Computed values

With PBEsol+D3(BJ), we obtain for CsRbTeF6 (space group P3) (+1% biaxial strain in the (0001) plane) a calculated direct band gap of 4.758 eV.

Calculations on Hf2ZrS6 (space group Cm, #8) (uniaxially strained by +2% along [100], zero transverse strain) with r2SCAN0 yield a calculated direct band gap of 2.861 eV, an energy difference ΔE with respect to the unstrained lattice of 3.836 meV/atom and a uniaxial stress (tension positive) of 2.675 GPa.

Calculations on YScAl2N4 (space group C2/m) (+4.5% biaxial strain in the (001) plane) with RS-DDH yield a calculated direct band gap of 2.376 eV.

Calculations on In3GaP4 (space group P-4m2) with HSE06 yield a calculated direct band gap of 1.527 eV. Experiment gives In0.75Ga0.25P (P63mc) a band gap of 1.6 eV (nanostructure, 10 K, photoluminescence assigned to band-to-band emission).

Calculations on Ca2MgO3 (space group Immm) with r2SCANh yield a calculated direct band gap of 5.902 eV.

Calculations on Cs2Bi2O5 (space group P1, #1) with evGW0@r2SCAN yield a calculated direct band gap of 3.479 eV.

Calculations on AuGaS2 (space group I-42d, #122) with HSE06 yield a calculated direct band gap of 1.050 eV.

Calculations on aluminum nitride (AlN) (under +2.25% shear between [0001] and [11-20]) with B3LYP yield a calculated direct band gap of 6.194 eV. When unstrained AlN (wurtzite, P63mc) is measured, the band gap is 6.2 eV (300 K, direct).

With HISS, we obtain for BaPbWO6 (space group P312, #149) a calculated direct band gap of 3.323 eV.

Calculations on marcasite FeS2 (space group Pnnm) with HSE06 yield a calculated direct band gap of 2.789 eV.

With HSE06, we obtain for YAl3C3 (space group P63/mmc, #194) a calculated direct band gap of 1.725 eV.

Calculations on KTaF6 (space group Fm-3m) with HSE06 yield a calculated direct band gap of 8.698 eV.